compound  space group  system  method  average volume per atom [Å³ per atom]  experimental value
Pt  Fm-3m  -  GFN1-xTB (tight binding)  17.3  volume 15.09 Å³/atom (diffraction)
Cu2CdSnO4  P-3m1  at 20 GPa  GGA-PBEsol  12.3  -
wurtzite InP  -  -  DFT-LDA  24.9  InP (F-43m): volume 25.41 Å³/atom (diffraction)
tetragonal HfGeO4  No. 115  -  SevenNet-l3i5+D3(BJ) (machine-learned potential)  10.6  HfGeO4 (I41/a): volume 10.34 Å³/atom (diffraction)
full-Heusler NaLi2Sb  -  -  GGA-PBEsol  19.5  -
tetragonal WSnO5  No. 107  under 9 GPa  BLYP  18.0  -
hexagonal TiIn2MnO6  No. 187  ε_[11-20] = -2%, uniaxial  MACE-MPA-0 (machine-learned potential)  12.6  -
monoclinic Ga4N3F3  No. 5  -  DFT-LDA  10.5  -
trigonal Al2MgCGe  No. 156  under 3 GPa  DFT-LDA  14.5  -
tetragonal NbZrCN  No. 123  ε_[001] = -1.5%, uniaxial  vdW-DF-cx  11.5  -
cubic Sn2LaNaO6  No. 225  under 7.5 GPa  SevenNet-0+D3(BJ) (machine-learned potential)  12.7  -
Co3Pd2Ni3  Pm  -2% biaxial strain in the (001) plane  MACE-MPA-0 (machine-learned potential)  11.9  -